formula	space group	system	lab value	functional	volume per atom [Å³ per atom]
In2Ga2P3Sb	Amm2	-	-	DFT-PBE	25.9
B1 Fe2 Hf4	No. 227	-	-	DFT-PBE	16.7
WC-type NbN	-	at p = 3 GPa	NbN (P-6m2) at ambient pressure: volume 10.44 Å³/atom (diffraction)	DFT-PBEsol	10.6
N1 Ti1	-	+1.5% equibiaxial strain in (110)	unstrained N1 Ti1 (Fm-3m): volume 9.49 Å³/atom (diffraction)	DFT-PBE	9.8
LaFeCu4Sn	Pnma	-	-	DFT-PBE	16.7
C1 Si1	No. 194	-	C1 Si1 (R3m): volume 10.36 Å³/atom (diffraction)	DFT-PBEsol	8.3
marcasite FeTe2	No. 58	-	volume 21.44 Å³/atom (diffraction)	DFT-PBEsol	20.4
argutite (GeO2)	-	at p = 10 GPa	GeO2 (P42/mnm) at ambient pressure: volume 9.22 Å³/atom (diffraction)	DFT (LDA)	8.9